Computed values

We ran r2SCAN+rVV10 on monoclinic BrI3Ta [C2/m] and found that its calculated bandgap is 0.54 eV. We ran DFT (PBE) on rhombohedral Co4PTi [R3m] and found that its magnetic moment is 0.48 Bohr magnetons per atom. We ran r2SCAN+rVV10 on rhombohedral AgScSe2 [R-3m] and found that its V/N is 21.7 Å^3/atom. We ran r2SCAN meta-GGA on orthorhombic Pt3Sc2Si2 [Pbam] and found that its ΔEf is -1.27 eV atom⁻¹. We ran r2SCAN+rVV10 on monoclinic FrS2Sb [P21/c] and found that its ΔEf is -0.83 eV atom⁻¹. When Mo4NiB3 [I4/mcm] is calculated with r2SCAN meta-GGA, the crystallographic density Dx is 8.96 g/cc, the decomposition energy (negative if stable) is 59 meV/atom, the E_coh per atom is 6.11 eV atom⁻¹ and the N(EF) is 0.48 per eV per atom. We ran r2SCAN meta-GGA on tetragonal InNaTe2 [I4/mcm] and found that its V/N is 31.8 Å^3/atom. Measurements on it find a volume of 31.53 Å³/atom (diffraction). We ran r2SCAN meta-GGA on Tl2GaTe3O12 [R-3m] and found that its calculated bandgap is 0.00 eV. When carobbiite (potassium fluoride) is calculated with DD-r2SCANH, the calculated bandgap is 12.21 eV. Measurements on KF (Fm-3m) find a band gap of 10.7 eV (rocksalt). We ran r2SCAN+rVV10 on rhombohedral BeCN2 [R-3m] and found that its V/N is 8.1 Å^3/atom. We ran HSEsol on tetragonal strontium zinc tungstate [I4/m] and found that its calculated bandgap is 4.64 eV. When tetragonal AlLiTe4Zn2 [I-42m] is calculated with DFT-LDA, the V/N is 27.5 Å^3/atom. We ran r2SCAN meta-GGA on cubic cesium molybdate [Fd-3m] and found that its ΔEf is -2.20 eV atom⁻¹. When Cs2MoO4 (rhombic, Pnma) is measured, the formation enthalpy is -1514.6 kJ/mol (298 K). We ran r2SCAN meta-GGA on tetragonal B2Be2Mn [I4/mmm] and found that its magnetic moment is 0.00 Bohr magnetons per atom. We ran r2SCAN meta-GGA on hexagonal Hf4In3 [P6/mmm] and found that its decomposition energy (negative if stable) is 22 meV/atom and its N(EF) is 0.28 per eV per atom. When tetragonal CuF5Rb2 [P4/mmm] is calculated with HSE06 hybrid DFT, the V/N is 18.9 Å^3/atom.